DFT results

compound, space group, theory, atomic volume [Å³ per atom], experimental value
monoclinic NbAs2 (niobium arsenide), "C2/m, No. 12", r2SCAN meta-GGA, 18.2, "volume = 18.01 Å³/atom (295 K, diffraction)"
KAg(NO3)F, Imm2, r2SCAN meta-GGA, 14.9, -
CrGeTe3, R-3, r²SCAN+rVV10, 28.3, "volume = 27.36 Å³/atom (270 K, diffraction)"
hexagonal Tl2YCuSe3 (thallium yttrium copper selenide), "P6_3/mmc, No. 194", r²SCAN+rVV10, 26.3, -